Calculated properties

With SevenNet-l3i5 (machine-learned potential), we obtain for intermetallic CoCu₂ (No. 139) a volume per atom of 11.6 Å³/atom.
Calculations on Zr3Ru2WSi3 (Amm2) with DFT-PBE yield a volume per atom of 16.3 Å³/atom.
In the lab, Al (Fm-3m) shows a volume of 16.41 Å³/atom (diffraction). Calculations on dhcp Al (No. 194) with CHGNet 0.3.0 (machine-learned potential) yield a volume per atom of 16.6 Å³/atom.
Experiment gives Si (Fd-3m) a volume of 20.02 Å³/atom (diffraction). With DFT-r2SCAN, we obtain for diamond cubic Si (Fd-3m) a volume per atom of 20.1 Å³/atom.
Calculations on CaCu5-type LaCu5 (P6/mmm) with DFT-PBEsol yield a volume per atom of 15.3 Å³/atom.
With EAM (force field), we obtain for intermetallic WMo₂ (No. 139) a volume per atom of 15.8 Å³/atom.
Measurements on SnCu (P63/mmc) find a volume of 19.33 Å³/atom (diffraction). With PBE+D3(BJ), we obtain for NiAs-type SnCu a volume per atom of 19.0 Å³/atom.
Calculations on Cs2PbSnI5Cl (Pmmm) with PET-OMat-S (machine-learned potential) yield a volume per atom of 49.2 Å³/atom.
Calculations on NaLiMgMn₃O₈ (No. 160) with PET-OMat-S (machine-learned potential) yield a volume per atom of 11.0 Å³/atom.
In experiments on LiNbO3 (R3c), the volume is 10.62 Å³/atom (300 K, diffraction). With SevenNet-0+D3(BJ) (machine-learned potential), we obtain for rhombohedral LiNbO₃ (No. 161) a volume per atom of 10.8 Å³/atom.
With DFT-PBEsol, we obtain for CdHgSSe (No. 160) a volume per atom of 26.8 Å³/atom.
Calculations on Sr4MgZnN4 (Cmmm) with SevenNet-l3i5 (machine-learned potential) yield a volume per atom of 20.0 Å³/atom.
Calculations on the tin hafnium germanide SnHfGe₂ (No. 160) with DFT-PBE yield a volume per atom of 29.5 Å³/atom.
With DFT-r2SCAN, we obtain for the iridium silicide IrSi₂ (No. 225) a volume per atom of 15.3 Å³/atom.
With MACE-MPA-0+D3(BJ) (machine-learned potential), we obtain for Ba2ZrTiO6 (P4/mmm) a volume per atom of 14.0 Å³/atom.
When LuGa3 (Pm-3m) is measured, the volume is 18.11 Å³/atom (diffraction). With PET-MAD-S 1.6 (machine-learned potential), we obtain for L12 LuGa₃ a volume per atom of 17.9 Å³/atom.
Calculations on Al₃GaAs₂N₂ (No. 42) with DFT-PBE yield a volume per atom of 16.6 Å³/atom.
Calculations on Co2AlPb2 (P-3m1) with EAM (force field) yield a volume per atom of 21.7 Å³/atom.
With DFT-PBEsol, we obtain for intermetallic TiW₂ (No. 69) a volume per atom of 15.7 Å³/atom.
Calculations on PbSiGe2 (I-42d) with PET-OMAD-S (machine-learned potential) yield a volume per atom of 25.8 Å³/atom.
Calculations on the aluminum indium gallium antimonide AlInGaSb₃ (No. 1) with DFT-r2SCAN yield a volume per atom of 31.0 Å³/atom.
With DFT-PBE, we obtain for Li2NbBiO6 (R3) a volume per atom of 12.3 Å³/atom.
Calculations on SnPb₂GeSe₄ (No. 123) with optB88-vdW yield a volume per atom of 28.5 Å³/atom.
Calculations on GeC (No. 166) with CHGNet 0.3.0 (machine-learned potential) yield a volume per atom of 12.8 Å³/atom.